DFT results

Within r2SCAN, NbPtGa [F-43m] is found to have a mean Bader charge (Nb) of 1.51 e, a mean Bader charge (Pt) of -1.81 e and a mean Bader charge (Ga) of 0.29 e.
Within r2SCAN+rVV10, YbNdSe3 [Cmcm] is found to have a bulk over shear modulus of 2.47, a longitudinal sound speed of 3.80 km/s, a transverse sound speed of 1.95 km/s, a mean sound speed of 2.18 km/s, a Debye temperature of 219 K and a minimum lattice thermal conductivity of 0.49 W/(m K).
The 193Ir Mössbauer spectrum of Rh5Ir2Zn [I4/mmm] was studied in r2SCAN, where its isomer shift against Ir metal (Ir) equals 0.59 mm/s.
Ba2LaAu [P4mm] was studied in r2SCAN, where its log moment slope with log volume equals 0.46 and its hydrostatic bulk modulus equals 21.2 GPa.
In2PtBa2 [C2/m] was studied in r2SCAN, where its elastic constant (C46) equals 1.8 GPa.
Sn4Au2Pt [C2/m] was studied in r2SCAN, where its volume equals 23.1 Å³/atom.
Within r2SCAN, Al2Pd9Ta [P4/mmm] is found to have a formation energy of -0.61 eV/atom.
Within HSE06, CaLaNiO4 [I4mm] is found to have a computed gap of one spin of 3.53 eV.
Within r2SCAN shifted to the HSE06 gap+SOC, MoWBiNaO8 [I-4] is found to have an onset of direct absorption at 1 per μm of 3.93 eV, a computed onset above band gap of 0.53 eV, an onset of direct absorption at 10 per μm of 3.95 eV, a direct absorption at 589 nm of 0.00 per μm and an efficiency of an ideal solar cell 0.5 μm thick by direct absorption of 0.0 %.
Fr2NbF6 [C2/m] was studied in r2SCAN, where its electrons per atom (filled shells, Nb 4d) equals 2.5, its band centre from the valence band top (filled shells, Nb 4d) equals -5.69 eV, its electrons per atom (filled shells, F 2p) equals 5.6 and its band centre from the valence band top (filled shells, F 2p) equals -6.40 eV.
Ag6Zn [R-3m] was studied in r2SCAN, where its reflectance (450 nm) equals 92 %, its reflectance (550 nm) equals 95 %, its reflectance (633 nm) equals 96 % and its reflectance (650 nm) equals 96 %.
Rb2CmF6 [P-62m] was studied in r2SCAN, where its energy above hull equals 31 meV/atom, its cohesive energy equals 4.48 eV/atom, its density equals 5.97 g/cm³, its net moment equals 6 μB per formula unit and its formation energy with spin-orbit coupling equals -3.342 eV/atom.
MoUK2O6 [I4/mmm] was studied in r2SCAN+U, where its nearest neighbours (Mo–O) equals 2.00 Å, its nearest neighbours (U–O) equals 2.03 Å and its nearest neighbours (K–O) equals 2.92 Å.
Within r2SCAN, La12GeSi5 [Immm] is found to have a states at the Fermi level of 0.73 per eV per atom.
CoLa2 [Pnma] was studied in r2SCAN, where its states at the Fermi level per eV per atom of its element (La 5d) equals 0.74, its states at the Fermi level per eV per atom of its element (La 4f) equals 0.073 and its states at the Fermi level per eV per atom of its element (Co 3d) equals 0.44.
PtAuGa4 [P4/mmm] was studied in r2SCAN, where its computed band gap equals 0.00 eV.
Measurements on C12H7N3OS (Cc) find a volume of 11.79 Å³/atom (298 K, diffraction). Within r2SCAN+rVV10, C12H7N3OS [Cc] is found to have a volume of 11.0 Å³/atom.
Within r2SCAN, CuPd9Ta2 [P4/mmm] is found to have a mean Bader basin volume (Ta) of 12.8 Å³, a mean Bader basin volume (Pd) of 15.7 Å³ and a mean Bader basin volume (Cu) of 12.0 Å³.
NiZrHf [Fmmm] was studied in r2SCAN, where its bulk modulus equals 132 GPa.
AgSeO4 [C2/c] was studied in r2SCAN, where its elastic constant (C11) equals 58.6 GPa, its elastic constant (C12) equals 11.3 GPa, its elastic constant (C13) equals 17.8 GPa, its elastic constant (C22) equals 18.6 GPa, its elastic constant (C23) equals 18.1 GPa and its elastic constant (C33) equals 50.0 GPa.
Nb2ZnBa3O9 [P-3m1] was studied in GW (G0W0@r2SCAN), where its computed band gap equals 4.67 eV.
Mg2HfFeRh4 [P4/mmm] was studied in r2SCAN, where its volume equals 14.8 Å³/atom.
Within r2SCAN, GaMgCa4 [C2/c] is found to have a plasma frequency of 2.80 eV, a rms Fermi velocity of 3.14 ×10⁵ m/s, a resistivity times mean free path of 23.1 ×10⁻¹⁶ Ω m², a lowest plasma frequency of 2.01 eV, a highest plasma frequency of 3.59 eV and a resistivity times mean free path along best axis of 17.5 ×10⁻¹⁶ Ω m².
GaBaAsO [P6_3mc] was studied in r2SCAN, where its mean Bader charge (Ba) equals 1.50 e, its mean Bader charge (Ga) equals 0.99 e, its mean Bader charge (As) equals -1.11 e and its mean Bader charge (O) equals -1.39 e.
In the lab, Rb2HgB9Se9 (P-1) shows a volume of 23.40 Å³/atom (diffraction). Within r2SCAN, Rb2HgB9Se9 [P-1] is found to have a volume of 24.5 Å³/atom.
Within r2SCAN, CuAgLa2O2Se2 [P-4m2] is found to have an electrons per atom (filled shells, Ag 4d) of 9.8, a band centre from the valence band top (filled shells, Ag 4d) of -4.17 eV, an electrons per atom (filled shells, La 5d) of 1.3, a band centre from the valence band top (filled shells, La 5d) of -3.70 eV, an electrons per atom (filled shells, La 4f) of 0.2 and a band centre from the valence band top (filled shells, La 4f) of -2.78 eV.
SnPdK [C2/m] was studied in r2SCAN, where its field gradient Vzz (K) equals -1.54 ×10²¹ V/m², its field gradient's asymmetry (K) equals 0.38, its quadrupole coupling size (K) equals 2.25 MHz, its highest NQR line (K) equals 1.15 MHz, its field gradient Vzz (Pd) equals 6.44 ×10²¹ V/m² and its field gradient's asymmetry (Pd) equals 0.46.
Sr2BaAs [R3m] was studied in r2SCAN+rVV10, where its mean Bader basin volume (Ba) equals 84.9 Å³, its mean Bader basin volume (Sr) equals 27.2 Å³ and its mean Bader basin volume (As) equals 52.0 Å³.
Within r2SCAN, NbMo2Si6 [C222] is found to have an elastic constant (C44) of 155 GPa, an elastic constant (C55) of 161 GPa and an elastic constant (C66) of 168 GPa.
Within r2SCAN, CrCeGe3 [P6_3/mmc] is found to have a formation energy of -0.46 eV/atom.
AlNiTeO6 [P4_2nm] was studied in r2SCAN+U, where its sizes of spin moments (with spin-orbit coupling, Ni) equals 1.03 μB.
Within r2SCAN, RhNa2F6 [P4_2/mnm] is found to have a net magnetic moment of 0.00 μB/atom.